Task: estimate the PET-OMat-S (machine-learned potential) result for the pyrite-type OsSe2 (001) surface (8.9 Å film).
Answer: surface energy 1.05 J/m2

Task: estimate the DFT (PBEsol) result for phosphorus incorporated on the oxygen sublattice (4-fold site) in Be4TeO7 (F-43m, No. 216) (1 in 28) (remark: doubtful: the moment doesn't fit the electron count, so bands are partly filled on this k-mesh).
Answer: net spin moment of the cell 1.517 μB and largest spin moment on one atom 0.453 μB

Task: estimate the MACE-MPA-0 (machine-learned potential) result for NaInS2 (R-3m, No. 166).
Answer: formation energy -0.88 eV/atom

Q: What does r2SCAN+D3(BJ) give for a 2D sheet of BiSbTe3 (R3m, No. 160) (1 layer) (remark: doubtful)?
A: The ionization potential is 5.31 eV.

Q: What does DFT (PBE) give for antimony incorporated on the silicon sublattice in MoSiC2 (P63mc, No. 186) (1 in 8)?
A: The density of states within about 0.4 eV of the Fermi level is 0.475 states/eV per atom.

Q: What does HSE06@PBE give for a 2D sheet of Janus SnSSe (2 layers)?
A: The calculated band gap is 1.46 eV.
In experiments on SnSSe (alloy, P-3m1), the band gap is 1.59 eV (nanostructure, diffuse reflectance).

Task: estimate the SevenNet-0 (machine-learned potential) result for MnFeNi2 (P4/mmm, No. 123) (remark: without LO-TO splitting).
Answer: highest zone-center phonon 239 cm-1

Q: What does DFT (PBEsol) give for a neutral In vacancy (site 6 of 6) in In6PAs5 (P1) (24-atom cell)?
A: The calculated gap between filled and empty levels is 0.000 eV.